Within DFT-HSE06, Cd2BiSbO6 [R-3] is found to have a calculated band gap of 2.83 eV. Within MVS, intermetallic IrNiCu [P3m1, no. 156] (constrained to the CoNiCu lattice) is found to have a calculated band gap of 0.00 eV. Within PBEsol+DMFT, MoAs2 (molybdenum arsenide) [C2/m, no. 12] (initial symmetry C2/m) is found to have a calculated band gap of 0.00 eV. In the lab, MoAs2 (C2/m) shows a band gap of 0 eV (a metal, no gap). Within WC, CaB2HfO6 [R-3c, no. 167] (ε_biax = -1.2% in the (0001) plane) is found to have a calculated band gap of 5.12 eV. Within r²SCAN+SOC, InHfIr2 [I4/mmm] is found to have a calculated band gap of 0.00 eV. intermetallic Ni3PtAl4 [Pmmm, no. 47] was studied in N12, where its calculated band gap equals 0.00 eV. chalcopyrite AgAlS2 (+1% uniaxial strain parallel to [001]) was studied in optB88-vdW, where its calculated band gap equals 1.94 eV. As measured, unstrained AgAlS2 (chalcopyrite, I-42d) has a band gap of 3.13 eV. ZrTe2S6 [C2/m, no. 12] was studied in r²SCAN0, where its calculated band gap equals 2.13 eV. LaY3Fe4C4 [I4mm] was studied in PBEsol+DMFT, where its calculated band gap equals 0.00 eV. Lu2AsTe [R-3m] was studied in r²SCAN+SOC, where its calculated band gap equals 0.00 eV. La4CS2 [Cmmm, no. 65] was studied in HSE03, where its calculated band gap equals 0.00 eV. RbAcTe2 (rubidium actinium telluride) [P63/mmc, no. 194] (constrained to the CsAcTe2 lattice) was studied in DD-PBE0, where its calculated band gap equals 3.10 eV. Al2B4As3PSb2 [Cm, no. 8] was studied in DFT-r2SCAN, where its calculated band gap equals 0.74 eV. Within HISS, intermetallic AgInSn [P42/mmc, no. 131] is found to have a calculated band gap of 0.00 eV. Cu4SSeTe2 [P3m1] was studied in DFT-HSE06, where its calculated band gap equals 0.00 eV. Within optPBE-vdW, NaLi3Be2Te4 (sodium lithium beryllium telluride) [Cm, no. 8] is found to have a calculated band gap of 2.17 eV. Sn4S5 (tin sulfide) [I4/m, no. 87] (ε_biax = -1.2% in the (110) plane) was studied in DFT-PBEsol, where its calculated band gap equals 0.00 eV. CaPb2SnTe4 (calcium lead tin telluride) [P4/mmm, no. 123] was studied in DD-RSH-CAM, where its calculated band gap equals 0.81 eV. Within DFT-r2SCAN, Sr2CrNbO6 [C2/m] (at 6 GPa) (remark: not the ground state) is found to have a calculated band gap of 1.48 eV. As measured, Sr2CrNbO6 (Fm-3m) at ambient pressure has a band gap of 2.36 eV (diffuse reflectance). Within DFT (LDA), BaCd3Te4 (barium cadmium telluride) [P4/mmm, no. 123] is found to have a calculated band gap of 0.00 eV. Within DFT-HSE06, Al5P2As2Sb [Imm2, no. 44] (at a pressure of 4 GPa) is found to have a calculated band gap of 1.44 eV. Within B3LYP, Ca2NI [P63/mmc, no. 194] (ε_biax = +3% in the (10-10) plane) is found to have a calculated band gap of 3.63 eV. chalcopyrite MgSiAs2 [I-42d] (at 0.5 GPa) was studied in B1WC, where its calculated band gap equals 1.87 eV. As measured, MgSiAs2 (I-42d) at ambient pressure has an optical gap of 1.83 eV (at an unstated temperature). Within sX-LDA, Sc2AlN3 (scandium aluminum nitride) [P-3m1, no. 164] (ε_biax = +2.4% in the (0001) plane) is found to have a calculated band gap of 1.19 eV.